DFT results

HSE predicts that PTi3 in I-4 has a calculated E_gap of 0.00 eV.

HSE gives AsCuSe in P21/m a calculated E_gap of 0.00 eV.

HSE predicts that Nb7Ni in Im-3m has a calculated E_gap of 0.00 eV.

GFN1-xTB (tight binding) predicts that MoNbS4 in P2/m has a calculated E_gap of 0.00 eV.

r²SCAN gives BaAlBr6 in Fm-3m (on the lattice of CaAlBr6) a calculated E_gap of 0.00 eV.

r2SCAN+rVV10 gives Sc2Ni3 in Cmce a calculated E_gap of 0.00 eV.

GGA-PBEsol predicts that O3ScY in Pnma (under uniaxial strain of -1% in the [001] direction) has a calculated E_gap of 4.53 eV. Experimentally, O3ScY (amorphous) has a band gap of 6.0 eV (film).

GGA-PBEsol gives Co8Ir in I4/mmm (under an applied pressure of 8 GPa) a calculated E_gap of 0.00 eV.

SCAN+rVV10 predicts that ordered Mg0.375Hg0.625S in R3m (under an applied pressure of 3 GPa) has a calculated E_gap of 0.59 eV.

HSE predicts that Ni2Pd2Pt4Zn in Imm2 (keeping the MgPt4Ni2Pd2 lattice) has a calculated E_gap of 0.00 eV.

HSEsol predicts that Al2As5In4P in P3m1 has a calculated E_gap of 1.02 eV.

HISS+SOC gives AlMo8NiTa2 in P-1 a calculated E_gap of 0.00 eV.

r2SCAN+SOC gives Cs2CuF4 in I4/mmm a calculated E_gap of 0.00 eV.

rVV10 predicts that C18H10Cl2O2Se2 in P-1 (under an applied pressure of 1 GPa) has a calculated E_gap of 1.01 eV.

B3LYP predicts that corundum-type Mg4Ta2O9 in P-3c1 (+1.5% biaxial strain in the (0001) plane) has a calculated E_gap of 6.09 eV.

HSE06+D3 gives C7H4BrNS in P21 (at 4.5 GPa) a calculated E_gap of 2.96 eV.

BEEF-vdW predicts that CrNiSb2 in P63/mmc (remark: not the ground state) has a calculated E_gap of 0.00 eV.

HSE06+D3(BJ) gives C8H9NOS in P-1 (at 1.5 GPa) a calculated E_gap of 4.44 eV.

TASK predicts that ordered Zr0.5Ti0.5O2 in P-421m (under uniaxial strain of -1% in the [001] direction) has a calculated E_gap of 3.20 eV. As measured, unstrained Zr0.5Ti0.5O2 (alloy, Pbcn) has a band gap of 3.65 eV (diffuse reflectance at room temperature).

HISS gives HgLi2Se4Si in C2 a calculated E_gap of 3.32 eV.

HSE predicts that PtS3SeW in P3m1 has a calculated E_gap of 0.00 eV.

HSE gives BeCd3Se2Te2 in Pmm2 a calculated E_gap of 1.53 eV.

HSE06+D3 gives BiSbSe4 in P-1 a calculated E_gap of 1.21 eV.

HSE predicts that CoMoNb in Cm has a calculated E_gap of 0.00 eV.

HSE gives ordered Ba0.5Ca0.5SnO3 in P4/mmm a calculated E_gap of 2.97 eV.

HISS predicts that NbS in P-6m2 (under uniaxial strain of +1.5% in the [1-100] direction) has a calculated E_gap of 0.00 eV.

MN12-SX predicts that ScBiO4 in Cmmm (+1% biaxial strain in the (010) plane, other dimensions held) has a calculated E_gap of 1.97 eV.

HSE predicts that Cu2InS4Sc in P2221 has a calculated E_gap of 2.15 eV.

r²SCAN predicts that CoHf2Si4Ta in Pmm2 has a calculated E_gap of 0.00 eV.

GGA-PBEsol predicts that Ni3S in C2/m (applied [010]–[100] shear of +3.6%) has a calculated E_gap of 0.00 eV.

RS-DDH predicts that BiLi3O4 in P2/c has a calculated E_gap of 3.82 eV.

vdW-DF predicts that Ca2MnS3 in C2/m has a calculated E_gap of 1.10 eV.